DFT results

* MgCd2Cl6 (P-31m, No. 162): PBE+D3(BJ) volume per atom 24.0 Å3/atom
* Hf5SiN8 (R-3m, No. 166): PBEsol volume per atom 12.2 Å3/atom
* MnCoPd2 (Pmmm, No. 47): PET-OMat-S (machine-learned potential) volume per atom 14.1 Å3/atom
* SnGeCSi5 (Cm): LDA volume per atom 18.3 Å3/atom
* In5P3AsSb (R3m, No. 160): PET-MAD-S 1.6 (machine-learned potential) volume per atom 27.9 Å3/atom
* La3ScGe3 (P-6m2, No. 187): PET-OMAD-S (machine-learned potential) (remark: doubtful: it relaxed to a cell whose proportions differ from the given one's by over 8%) volume per atom 27.0 Å3/atom
* Li5LaSi4 (P4/m, No. 83): MACE-MPA-0 (machine-learned potential) volume per atom 17.1 Å3/atom
* MgZn3O4 (Pm-3m, No. 221): r²SCAN volume per atom 9.7 Å3/atom
* Cd3In (R-3m, No. 166): MACE-MPA-0 (machine-learned potential) (remark: doubtful: it relaxed to a cell whose proportions differ from the given one's by over 8%) volume per atom 24.0 Å3/atom
* Sn2GeSiO8 (I-4): rigid-ion Morse (force field) volume per atom 10.5 Å3/atom
* Ga3NAs2 (Imm2, No. 44): MACE-MPA-0 (machine-learned potential) volume per atom 19.3 Å3/atom
* HfZrO4 (Pban, No. 50): PET-OMAD-S (machine-learned potential) volume per atom 11.0 Å3/atom
* Li3PSe2S2 (Fmm2): LDA volume per atom 19.8 Å3/atom
* wurtzite CdS (P63mc): PBEsol volume per atom 24.8 Å3/atom [lab value: volume = 25.12 Å³/atom (diffraction)]
* BiSb3Te6 (Pm, No. 6): PET-OMat-S+D3(BJ) (machine-learned potential) volume per atom 32.4 Å3/atom
* A15 Mo3Re: PBE volume per atom 15.7 Å3/atom
* chalcopyrite ZnSiP2: PBE volume per atom 19.3 Å3/atom
* In4CN3 (Pm-3m): PBEsol volume per atom 12.8 Å3/atom
* PtNiSi2 (Pmn21, No. 31): PET-OMat-S (machine-learned potential) volume per atom 13.8 Å3/atom
* ZnCd2Se2Te (P3m1, No. 156): MACE-MPA-0 (machine-learned potential) volume per atom 30.0 Å3/atom
* MgGeN2 (P3m1, No. 156): SevenNet-0 (machine-learned potential) volume per atom 12.4 Å3/atom
* HfTiO4 (Pmc21, No. 26): PET-OMAD-S (machine-learned potential) volume per atom 18.3 Å3/atom
* MoW2O9 (Cmmm): PET-MAD-S 1.6 (machine-learned potential) volume per atom 14.9 Å3/atom
* GaAlAs2 (P3m1): PBEsol volume per atom 23.0 Å3/atom